Calculated properties

When orthorhombic Al2PSb (Pmc2_1, orthorhombic) (+1.2% uniaxial strain along [001]) is calculated with r²SCAN, the V/N is 24.8 Å^3/atom.

We ran HSE06 on monoclinic ScMo5 (C2/m, monoclinic) (+1.5% biaxial strain in the (001) plane) and found that its V/N is 16.4 Å^3/atom.

In experiments on unstrained MgTe (P63mc), the volume is 33.00 Å³/atom (diffraction). When zinc-blende MgTe (-2% biaxial strain in the (111) plane) is calculated with PET-OMAD-S (machine-learned potential), the V/N is 32.6 Å^3/atom.

We ran r²SCAN on CsZnAs (P-6m2) and found that its V/N is 30.7 Å^3/atom.